DFT results

TaNbMo in P3m1
functional: DFT-PBEsol
computed band gap: 0.00 eV

CdTe
functional: hybrid DFT (HSE06)
computed band gap: 1.33 eV
experiment: band gap = 1.5 eV (bulk)

InGaAlP3 in P3m1, #156, +2.4% uniaxial strain along [0001], other dimensions held
functional: GW (G0W0@PBE)
computed band gap: 1.71 eV

SnPb3Te4 in Pm-3m
functional: WC
remark: doubtful: so small a gap may close between the k-points
computed band gap: 0.07 eV

rock salt NaBr in Fm-3m, #225, at 1 GPa
functional: GW (G0W0@PBE)
computed band gap: 6.71 eV
experiment: NaBr (Fm-3m) at ambient pressure: band gap = 7.7 eV (single crystal)

ZnSe, at 2 GPa
functional: HSE06@PBE
computed band gap: 2.53 eV
experiment: ZnSe (F-43m) at ambient pressure: band gap = 2.7 eV (bulk)

CsAu in Pm-3m, #221, +1% biaxial strain in the (001) plane, other dimensions held
functional: hybrid DFT (HSE06)
computed band gap: 1.04 eV
experiment: unstrained CsAu (Pm-3m): optical gap = 2.6 eV (optical absorption)

cubic BAs in F-43m, #216
functional: WC
computed band gap: 1.08 eV
experiment: band gap = 1.82 eV (cubic (zinc blende), single crystal, 300 K, UV-visible absorption)